r2SCAN run on KFeI4 [P4/nbm] finished: largest local moment = 3.71 Bohr magnetons, magnetic polarization J = 0.00 T, magnetic energy difference ΔE = E_other − EFM (lowest-energy other order) = -27 meV per magnetic atom
r2SCAN run on U2BN [Cmcm] finished: largest local moment = 1.62 Bohr magnetons, magnetic polarization J = 0.00 T, spin polarization ratio at the Fermi energy (absolute value) = 0.0 %, magnetic energy difference ΔE = E_other − EFM (lowest-energy other order) = -7 meV per magnetic atom
HSE06 run on Li4AlTaN4 [P2/m] finished: heat of formation = -0.93 eV atom⁻¹
r²SCAN+rVV10 run on laffittite (AgHgAsS3) finished: mean atomic volume = 21.9 Å³/atom [expt.: volume = 21.86 Å³/atom (diffraction)]
r2SCAN run on KCO2F [P-421m] finished: volumetric mass density = 2.41 g/cm³, decomposition energy ΔEd (compound minus competing phases) = 40 meV/atom, energy of cohesion = 4.96 eV atom⁻¹
r2SCAN run on B8 BeSe finished: calculated E_gap = 0.76 eV [expt.: BeSe (F-43m): band gap = 4.2 eV]
r2SCAN run on Mn5Fe4Si3 [P-3m1] finished: heat of formation = -0.22 eV atom⁻¹
r2SCAN run on PrMnCo4 [P63/mmc] finished: mean atomic volume = 15.0 Å³/atom
r²SCAN+rVV10 run on NbI2Cl [C2/m] finished: net spin moment = 0.00 Bohr magnetons per atom
optB86b-vdW run on AlAcSnBr8 [I-4] finished: mean atomic volume = 32.9 Å³/atom
r2SCAN run on Fe5Si2P [Cmcm] finished: net spin moment = 0.00 Bohr magnetons per atom
r2SCAN run on Sr2Mn2NiSb4 [P4mm] finished: decomposition energy ΔEd (compound minus competing phases) = 51 meV/atom, N(EF) = 0.37 per eV per atom